First-principles data

In the lab, Si (phase not stated) at ambient pressure shows a band gap of 1.12 eV (298 K, indirect, bulk). At the LAK level, silicon (Si) (space group #12) (P = 10 GPa) shows a calculated band gap of 0.00 eV.
According to HSE06@PBE, Na2Si2Se5 (space group Cmcm) has a calculated band gap of 3.52 eV.
At the DFT (PBE) level, VNbTaSi6 (space group #3) shows a calculated band gap of 0.00 eV.
At the mBJ level, AlGa2As3 (space group #44) (ε_biax = +1.6% in the (001) plane) shows a calculated band gap of 1.62 eV.
Experimentally, In0.25Ga0.75N (alloy, wurtzite, P63mc) has a band gap of 2.71 eV (film, spectroscopic ellipsometry). According to GW (G₀W₀@PBE), Ga3InN4 (space group #156) (ε_biax = -0.5% in the (0001) plane) has a calculated band gap of 1.23 eV.
At the DFT-LDA level, Al4NiCo3 (space group #146) (under uniaxial strain of -1% in the [11-20] direction) shows a calculated band gap of 0.00 eV.
At the DFT (PBEsol) level, InNa3 (space group #139) (P = 2 GPa) shows a calculated band gap of 0.00 eV.
According to PBE+D3(BJ), Cs2Pb2Cl3I3 (space group P-4m2) (at 3 GPa) has a calculated band gap of 1.45 eV.